Computed values

| formula | symmetry | system | measured | functional | remark | result |
|---|---|---|---|---|---|---|
| L12 PdAu3 | #221 | - | - | r2SCAN | - | room-temperature resistivity 2.9 μΩ·cm |
| barium disulfide (BaS2) | #140 | +1% biaxial strain in the (001) plane | unstrained BaS2 (C2/c): volume 29.04 Å³/atom (diffraction) | PBEsol | - | average volume per atom 26.9 Å^3/atom |
| chalcopyrite zinc germanium diarsenide | - | +3.6% biaxial strain in the (110) plane | unstrained ZnGeAs2 (I-42d): band gap 1.15 eV | LC-ωPBE | - | theoretical Eg (direct) 5.039 eV; strain-induced change in total energy 31.69 meV atom⁻¹; mean biaxial stress (tension positive) 6.291 GPa |
| MgInAlO4 | R3m | - | - | PBEsol | - | lowest ω_opt(Γ) (< 0 if imaginary) 117.4 cm⁻¹; mean electronic dielectric constant ε∞ 3.642; directionally averaged lattice thermal conductivity κL at 300 K 24.12 W/(m K); in-plane (⊥ c) lattice thermal conductivity at 300 K 27.64 W/(m K); κL,c(300 K) 17.09 W/(m K); isotopically pure lattice thermal conductivity κ_pure at 300 K, averaged over x, y and z 24.28 W/(m K) |
| TiCu2Al | #225 | +1.6% biaxial strain in the (001) plane | - | EAM (force field) | without LO-TO splitting | ω_max(Γ) 259 cm⁻¹ |
| MgCdPt2In2 | #115 | +2% biaxial strain in the (001) plane, other dimensions held | - | PBEsol | without LO-TO splitting | ω_max(Γ) 233 cm⁻¹ |
| Zr3Co | #63 | +1.5% shear strain between [010] and [001] | - | LDA | - | D(E) averaged from about 0.2 eV below to about 0.2 eV above EF 1.228 states/eV per atom |
| Sr2GaBiO6 | #12 | - | - | MACE-MPA-0 (machine-learned potential) | - | formation energy -2.11 eV/atom |
| Ba2SrSeO6 | #225 | - | - | TM | - | formation energy -2.29 eV/atom |
| Sc3Pt2Mg | #123 | - | - | r²SCAN+SOC | - | formation energy -0.91 eV/atom |
| Mn3CoNi2 | #47 | - | - | PBEsol | not the ground state | D(E) averaged from about 0.2 eV below to about 0.2 eV above EF 1.332 states/eV per atom; spin polarization near EF 36.67 %; Voigt–Reuss–Hill shear modulus 141.0 GPa; VRH-averaged elastic modulus E 352.2 GPa; maximum local spin moment 1.642 μB; isotropic Poisson ratio (VRH) 0.249 |
| V2Al | #69 | - | - | HSE06 | - | D(E) averaged from about 0.2 eV below to about 0.2 eV above EF 0.496 states/eV per atom; Fermi-surface average of vF 4.691 10⁵ m/s |